Calculations on In₂Ti₂O₇ in No. 12 with r2SCAN yield a bulk modulus B of 142 GPa.

Calculations on K₂NaTiOF₅ in No. 79 with r2SCAN yield a bulk modulus B of 50 GPa.

With r2SCAN, we obtain for LaCCl in No. 12 a bulk modulus B of 21 GPa.

In the lab, CaSiO3 (C2/c) shows a bulk modulus of 86 GPa (single crystal, single-crystal X-ray diffraction in a diamond-anvil cell to 9.94 GPa). With r2SCAN, we obtain for CaSiO3 in C2/c a bulk modulus B of 80 GPa.

With r2SCAN, we obtain for Fe5Al2Si in I4/mmm a bulk modulus B of 140 GPa.

Calculations on MgHgSeS in No. 156 with r²SCAN+rVV10 yield a bulk modulus B of 56 GPa.

Calculations on V2Si2O7 in Fd-3m with r²SCAN+rVV10 yield a bulk modulus B of 288 GPa.

Calculations on Mn₃Ir₅ in No. 65 with r2SCAN yield a bulk modulus B of 248 GPa.

Calculations on Sr₃MgTa₂O₉ (strontium magnesium tantalate) in No. 164 with r²SCAN+rVV10 yield a bulk modulus B of 160 GPa.

Calculations on Rb4Fe2O5 in C2/c with r²SCAN+U yield a bulk modulus B of 39 GPa.

Calculations on Y₃GaN₂ in No. 194 with r2SCAN yield a bulk modulus B of 113 GPa.

With r2SCAN, we obtain for HfTi₂N in No. 12 a bulk modulus B of 154 GPa.

Calculations on PrAuSn in No. 186 with r2SCAN yield a bulk modulus B of 80 GPa.

Calculations on Nb₃C₂ in No. 12 with r²SCAN+rVV10 yield a bulk modulus B of 237 GPa.

With r2SCAN, we obtain for Ni₃Ga₇ in No. 229 a bulk modulus B of 118 GPa.

With r2SCAN, we obtain for IrCu in R-3m a bulk modulus B of 254 GPa.

Calculations on In₃GeO₆ in No. 36 with r2SCAN yield a bulk modulus B of 143 GPa.

Calculations on Nb₂AsS₁₀ in No. 18 with r²SCAN+D4 yield a bulk modulus B of 15 GPa.

With r2SCAN, we obtain for Sc₂Cu₁₇ in No. 194 a bulk modulus B of 141 GPa.

Calculations on MgIn10O16 in R3m with r2SCAN yield a bulk modulus B of 138 GPa.

Calculations on Zr₄In₂N in No. 141 with PBEsol yield a bulk modulus B of 128 GPa.

Calculations on ThCd₃ in No. 194 with r2SCAN yield a bulk modulus B of 73 GPa.

Calculations on Sc₅Ru in No. 12 with r2SCAN yield a bulk modulus B of 67 GPa.

With r2SCAN, we obtain for η-carbide Mo₃Mn₃C a bulk modulus B of 182 GPa.